First-principles data

| Compound | Space group | Case | Theory | Atomic volume [Å³/atom] | experiment |
|---|---|---|---|---|---|
| cubic Ag | Fm-3m | - | GGA-PBE | 17.8 | volume 17.06 Å³/atom (diffraction) |
| rock-salt PbTe | Fm-3m | - | LDA | 32.6 | volume 29.18 Å³/atom (diffraction) |
| AlB2-type MgB2 | P6/mmm | - | r²SCAN | 9.5 | volume 9.68 Å³/atom (diffraction) |
| NaCl-type SrS | - | +3.6% uniaxial strain along [111] | GGA-PBEsol | 27.1 | unstrained SrS (Fm-3m): volume 27.27 Å³/atom (diffraction) |
| trigonal WTa2 intermetallic | P-3m1 | - | SevenNet-0 (machine-learned potential) | 17.5 | - |
| c-BP | - | at 10 GPa | GGA-PBEsol | 10.9 | BP (F-43m) at ambient pressure: volume 11.68 Å³/atom (diffraction) |
| hexagonal Os | P63/mmc | - | r²SCAN | 14.0 | volume 13.99 Å³/atom (diffraction) |
| A15 Nb3Sn | - | - | r²SCAN | 18.6 | volume 18.33 Å³/atom (diffraction) |
| Be | P63/mmc | at 2.5 GPa | MACE-MPA-0 (machine-learned potential) | 7.7 | Be (P63/mmc) at ambient pressure: volume 8.11 Å³/atom (diffraction) |
| δ-HfN | - | at 12 GPa | GGA-PBEsol | 10.9 | HfN (Fm-3m) at ambient pressure: volume 11.53 Å³/atom (diffraction) |
| zinc-blende CdTe | F-43m | at 1 GPa | GGA-PBE | 35.8 | CdTe (F-43m) at ambient pressure: volume 34.01 Å³/atom (diffraction) |
| trigonal Mo2TaC2N | P-3m1 | - | GGA-PBEsol | 10.4 | - |
| YGa2 | P6/mmm | at 1 GPa | PET-OMat-S (machine-learned potential) | 20.8 | YGa2 (P6/mmm) at ambient pressure: volume 21.05 Å³/atom (diffraction) |
| CuAu-ordered Ga0.5Al0.5As | P-4m2 | -2.4% uniaxial strain along [001] | SevenNet-l3i5 (machine-learned potential) | 23.6 | - |
| CsCl-type RuSi | Pm-3m | - | optB88-vdW | 12.9 | - |
| rutile SnO2 | P42/mnm | -2% biaxial strain in the (001) plane | MACE-MPA-0+D3(BJ) (machine-learned potential) | 12.0 | unstrained SnO2 (P42/mnm): volume 11.92 Å³/atom (diffraction) |